Computed values

When WSe2 (P-6m2) is calculated with DFT-HSE06, the calculated direct gap Eg^dir is 2.01 eV, the calculated band gap with SOC is 1.46 eV and the calculated smallest direct gap including spin–orbit coupling (SOC) is 1.66 eV. Experimentally, WSe2 (P-6m2) has an optical gap of 1.74 eV (film, 1 layer, 0 K, photoluminescence of the neutral exciton). Experimentally, WSe2 (P63/mmc) has a smallest direct gap of 1.62 eV (spectroscopic ellipsometry).

When SrCa2WN4 (Pmn21) is calculated with DFT-r2SCAN, the electron effective mass along b is 0.89 m₀, the effective electron mass in the c direction is 0.95 m₀ and the me* along a is 0.97 m₀.

We ran DFT-r2SCAN on Hf6MnFe5 (Immm) and found that its enthalpy of formation is -0.11 eV/atom.

We ran r2SCAN+rVV10 on CsGdZnS₃ (Cmcm) and found that its electron effective mass is 1.40 m₀.

We ran DFT-r2SCAN on Pt₆In₂H (Fm-3m) and found that its Pt 5d contribution to N(EF) in states per eV per Pt atom is 0.67, its In 5s contribution to N(EF) in states per eV per In atom is 0.11, its In 5p contribution to N(EF) in states per eV per In atom is 0.097 and its H 1s contribution to N(EF) in states per eV per H atom is 0.016.

When CsHfCl₁₄ (P1) is calculated with r2SCAN+rVV10, the total spin magnetic moment with spin-orbit coupling is 1.00 μB per formula unit.

When Rb₂Cd₂TeO₆ (C2/m) is calculated with r2SCAN shifted to the HSE06 gap, the index of refraction at 589 nm for light polarized perpendicular to the ab-plane is 1.79, the refractive index na at 589 nm is 1.86 and the refractive index nb at 589 nm is 1.86.

When Rb₂HgNpBr₆ (R-3) is calculated with r2SCAN+rVV10, the calculated direct gap Eg^dir is 1.09 eV and the calculated band gap with SOC is 1.02 eV.

When BaPr₂NiO₅ (Immm) is calculated with r2SCAN+U, the mean Bader effective charge QB of Ba is 1.56 e, the mean Bader effective charge QB of Pr is 2.12 e, the mean Bader effective charge QB of Ni is 1.25 e and the mean Bader effective charge QB of O is -1.41 e.

We ran DFT-r2SCAN on Ca₄ScAg₅ (P4/mmm) and found that its volume per atom is 23.9 Å³/atom.

When Mg₂NiPd (P4/mmm) is calculated with DFT-r2SCAN, the enthalpy of formation is -0.39 eV/atom.

We ran r2SCAN+rVV10 on K₂N₃ (Fdd2) and found that its mean Bader effective charge QB of K is 0.48 e and its mean Bader effective charge QB of N is -0.32 e.

We ran DFT-r2SCAN on Sr2MgPt4Ge3 (P-4m2) and found that its n(Pt 5d) per atom summed over filled states is 9.2, its occupied Pt 5d band centre relative to EF is -3.60 eV, its n(Ge 4s) per atom summed over filled states is 1.6, its occupied Ge 4s band centre relative to EF is -9.06 eV, its n(Ge 4p) per atom summed over filled states is 3.1 and its occupied Ge 4p band centre relative to EF is -3.65 eV.

When C₉H₁₅NO₂ (P1) is calculated with r2SCAN+rVV10 shifted to the HSE06 gap, the zero-frequency electronic refractive index is 1.59, the ion-clamped dielectric constant is 2.53, the index of refraction n for 589 nm light is 1.61, the birefringence in the long-wavelength limit is 0.112, the optical birefringence at 589 nm is 0.119 and the Abbe no. is 58.

We ran r2SCAN+rVV10 on Na₂HgI₄ (Fd-3m) and found that its electric field gradient (EFG) Vzz at sodium nuclei is 0.22 ×10²¹ V/m², its η of the EFG at Na is 0.00, its Na quadrupolar coupling magnitude is 0.554 MHz, its highest NQR transition frequency for Na is 0.277 MHz, its electric field gradient (EFG) Vzz at mercury nuclei is 0.00 ×10²¹ V/m² and its electric field gradient (EFG) Vzz at iodine nuclei is 46.7 ×10²¹ V/m².

When Hf₂Pt₃Au₃ (R32) is calculated with DFT-r2SCAN, the n(Hf 5d) per atom summed over filled states is 3.0, the occupied Hf 5d band centre relative to EF is -3.30 eV, the n(Pt 5d) per atom summed over filled states is 9.0, the occupied Pt 5d band centre relative to EF is -3.60 eV, the n(Au 5d) per atom summed over filled states is 9.6 and the occupied Au 5d band centre relative to EF is -5.06 eV.

When Y₃GeOS (P2₁/m) is calculated with DFT-r2SCAN, the ε2 at 0.5 eV excluding the intraband (Drude) term is 18, the ε2 at 0.75 eV excluding the intraband (Drude) term is 16, the ε2 at 1 eV excluding the intraband (Drude) term is 12, the ε2 at 1.25 eV excluding the intraband (Drude) term is 9.4, the ε2 at 1.5 eV excluding the intraband (Drude) term is 7.9 and the ε2 at 2 eV excluding the intraband (Drude) term is 8.3.

We ran DFT-HSE06 on AgCoF₃ (R-3c) and found that its largest magnitude of the magnetisation integrated over one Co-centred atomic sphere is 2.65 μB.

When Sr₃V₂S₈ (R-3m) is calculated with DFT-r2SCAN, the mean Bader effective charge QB of Sr is 1.61 e, the mean Bader effective charge QB of V is 1.63 e and the mean Bader effective charge QB of S is -1.01 e.

When Hf₆PtSb₂ (P-62m) is calculated with DFT-r2SCAN, the optical reflectivity R at 450 nm is 49 %, the optical reflectivity R at 550 nm is 52 %, the optical reflectivity R at 633 nm is 58 % and the optical reflectivity R at 650 nm is 58 %.

We ran r2SCAN+rVV10 on Ag(C₆H₆N₄)(PF₆) (P-1) and found that its mean Bader effective charge QB of Ag is 0.63 e, its mean Bader effective charge QB of C is 0.34 e, its mean Bader effective charge QB of P is 4.00 e, its mean Bader effective charge QB of N is -0.81 e, its mean Bader effective charge QB of H is 0.26 e and its mean Bader effective charge QB of F is -0.83 e.

When germanium selenide (GeSe) (Cmcm) is calculated with r2SCAN+rVV10, the distance between the nearest germanium and selenium atoms is 2.49 Å.

When CaPtH₆ (R-3m) is calculated with r2SCAN shifted to the HSE06 gap, the zero-frequency electronic refractive index is 2.20, the ion-clamped dielectric constant is 4.82, the index of refraction n for 589 nm light is 2.28, the birefringence in the long-wavelength limit is 0.038, the optical birefringence at 589 nm is 0.044 and the Abbe no. is 18.

We ran r2SCAN+rVV10 shifted to the HSE06 gap on NaAlGeSe3 (P21/m) and found that its 589 nm refractive index along an indicatrix axis inclined at 48° to a is 2.72, its n(589 nm) at 36° from c is 3.02 and its refractive index nb at 589 nm is 3.73.